With rVV10, we obtain for CO₂ phase I (remark: doubtful) a hole effective mass m_h* harmonically averaged over directions of 4.245 m_e. Calculations on Cu2ScInS4 (P2221) with HSE yield a density of 4.030 g/cm³, a mean NN distance of 2.372 Å, an a-axis lattice constant of 5.521 Å, a b-axis lattice constant of 11.24 Å, a unit-cell parameter c of 5.514 Å and a ⟨d_NN⟩ (Cu site, 4-fold coordination) of 2.348 Å. Calculations on V₂SSe₃ (Pmm2, No. 25) (on the lattice of Mo2SSe3) with HSE06+D3(BJ) yield a maximum local spin moment of 1.321 μB. With HSE, we obtain for Sc₃InN₄ (Imm2, No. 44) a computed band gap of 2.65 eV. Calculations on PdK₂F₆ (Fm3̄m, No. 225) with r²SCAN yield a computed minimum direct band gap of 2.629 eV. Calculations on InGaO₃ (P2/m, No. 10) with GGA-PBEsol yield a density of 4.340 g/cm³, a mean NN distance of 1.864 Å, an a-axis lattice constant of 5.039 Å, a b-axis lattice constant of 3.289 Å, a unit-cell parameter c of 10.74 Å and a ∠(a, c) of the conventional cell of 91.91 °. With MACE-MPA-0 (machine-learned potential), we obtain for KLiInAs (R3m) a lowest zone-center optical phonon frequency (negative if imaginary) of 72.27 cm⁻¹. With HSE, we obtain for Pb₂TiCaO₆ (F4̄3m, No. 216) (on the lattice of CaZrPb2O6) a median energy of optical excitations of 6.766 eV. Calculations on MoV₇ (P4/mmm, No. 123) with GGA-PBEsol yield a cell volume per atom of 13.2 A^3/atom. With SG4, we obtain for TlY₂CsTe₄ (P6̄m2, No. 187) a lowest zone-center optical phonon frequency (negative if imaginary) of 32.17 cm⁻¹, a direction-averaged optical dielectric constant of 8.558 and a zero-frequency electronic refractive index (directional average) of 2.925. With GGA-PBEsol, we obtain for anatase-type ZrO₂ a cell volume per atom of 14.2 A^3/atom. Experiment gives ZrO2 (P21/c) a volume of 11.88 Å³/atom (diffraction). Calculations on Ni₄PtCoMn₄ (P4/m, No. 83) with GGA-PBEsol (remark: not the ground state) yield a cell volume per atom of 11.6 A^3/atom.